Rb2Cu3FeF12 [P1]; r2SCAN+U; calculated smallest direct gap 0.94 eV
monoclinic calcium manganese oxide CaMn₄O₈ [C2/m, no. 12]; HSE06; calculated smallest direct gap 3.13 eV
C4H2ClF6N3O [P-1]; HSE06; calculated smallest direct gap 4.46 eV; calculated band-gap energy (incl. SOC) 4.46 eV
monoclinic SrEu(CN₂)I₂ [Cm, no. 8]; HSE06; calculated smallest direct gap 3.20 eV; calculated band-gap energy (incl. SOC) 2.93 eV
glaserite-type Na₂BaMg(PO₄)₂ [P3̄m1, no. 164]; HSE06; calculated smallest direct gap 6.91 eV; calculated band-gap energy (incl. SOC) 6.88 eV
orthorhombic vanadium tungsten oxide VWO₄ [Pna2₁, no. 33]; r2SCAN+U; calculated smallest direct gap 0.35 eV; calculated band-gap energy (incl. SOC) 0.35 eV
orthorhombic calcium chromium sulfide CaCr₂S₄ [Imma, no. 74]; HSE06; calculated smallest direct gap 2.02 eV
monoclinic Ag₂GeO₂F₂ [C2/m, no. 12]; HSE06; calculated smallest direct gap 2.45 eV; calculated band-gap energy (incl. SOC) 2.12 eV
Yb2MgReO6 [P21/c]; HSE06; calculated smallest direct gap 1.29 eV
orthorhombic terbium thulium magnesium sulfide TbTmMgS₄ [Imma, no. 74]; r²SCAN (remark: 4f levels left out); calculated smallest direct gap 2.26 eV
orthorhombic Sr₃NbAs₃O [Pnma, no. 62]; HSE06; calculated smallest direct gap 1.80 eV; calculated band-gap energy (incl. SOC) 1.73 eV
hexagonal strontium calcium arsenide SrCaAs₂ [P6̄2m, no. 189]; HSE06; calculated smallest direct gap 1.53 eV; calculated band-gap energy (incl. SOC) 0.25 eV; calculated lowest direct energy gap with spin–orbit effects 1.46 eV
Zn3MnSe4 [P-43m]; HSE06; calculated smallest direct gap 2.41 eV
rhombohedral Bi₂Ge₃Te₆ [R3̄m, no. 166]; HSE06; calculated smallest direct gap 0.94 eV; calculated band-gap energy (incl. SOC) 0.16 eV; calculated lowest direct energy gap with spin–orbit effects 0.16 eV; vs observed: band gap = 0.24 eV (0 K), band gap = 0.24 eV (0 K, intrinsic conductivity against temperature)
orthorhombic Ba₂BiScTi₂O₉ [Cmmm, no. 65]; HSE06; calculated smallest direct gap 3.79 eV; calculated band-gap energy (incl. SOC) 2.72 eV; calculated lowest direct energy gap with spin–orbit effects 3.16 eV
trigonal cesium magnesium scandium bromide CsMgScBr₆ [P312, no. 149]; HSE06; calculated smallest direct gap 4.73 eV; calculated band-gap energy (incl. SOC) 4.54 eV; calculated lowest direct energy gap with spin–orbit effects 4.54 eV